Ca2SrO3(10-10) surface [P-3m1], thickness t = 12.0 Å; DFT (LDA); EA: 2.65 eV
HgSbTeI [Cm]; PET-OMat-S (machine-learned potential); average volume per atom: 38.6 Å³/atom
NiCo2Ir, (11-20) film, t ≈ 8 Å, outermost Co atoms replaced with Pt; HISS; electronic DOS in a window of about ±0.2 eV centered on the Fermi energy: 0.242 states/eV per atom; electron spin polarization in an energy window around EF: 11.81 %; maximum local spin moment: 2.349 μ_B
Lu2MgGe2(100) surface [P4/mbm], thickness t = 7.1 Å; DFT-PBEsol; surface energy γ: 1.54 J m⁻²
TiSbP3 [Pm]; SevenNet-0 (machine-learned potential); average volume per atom: 18.4 Å³/atom
HgTl2GeTe4(100) surface [I-42m], thickness t = 4.2 Å; hybrid DFT (HSE06); computed band gap: 1.15 eV
Cd8SeSTe6 [Pm]; Stillinger-Weber (force field); shear sound speed (polycrystalline): 1.976 km s⁻¹; elastic Debye temperature θD: 206.8 K
CuMg5 [P-62m]; hybrid DFT (HSE06) (remark: doubtful: it includes the strain energy of another functional's geometry); E_f: 0.02 eV atom⁻¹
monoclinic aluminum niobate(001) surface [C2/m], thickness t = 6.2 Å; DFT-PBEsol; surface energy γ: 0.82 J m⁻²
ThSi2-type uranium disilicide; optB86b-vdW (remark: doubtful: it includes the strain energy of another functional's geometry); E_f: -0.28 eV atom⁻¹ [experiment: formation enthalpy = -128.1 kJ/mol, or -0.4425 eV/atom (tellurium reaction calorimetry)]
RuAsSe(001) surface [P21/c], thickness t = 11.3 Å; DFT (LDA) (remark: doubtful: it includes the strain energy of another functional's geometry); surface energy γ: 1.20 J m⁻²
VTiO4(110) surface [C2221], thickness t = 13.8 Å; WC; workfunction: 5.02 eV
Cu2SiTe3 [Cm]; DFT (r2SCAN); average volume per atom: 26.0 Å³/atom
AuNi4La2Sb3 [P-4m2], neutral Sb(i) defect, 30-atom cell, chemical potentials of the pure elements; DFT (r2SCAN); E_form: 2.38 eV
CsAgCdTe2 [I-4m2]; PET-OMAD-S (machine-learned potential); E_f: -0.57 eV atom⁻¹
TaZrHfS6 [P312], neutral Hf(i) defect, 27-atom cell, chemical potentials of the pure elements; MACE-MPA-0 (machine-learned potential) (remark: doubtful: it includes the strain energy of another functional's geometry); E_form: -1.85 eV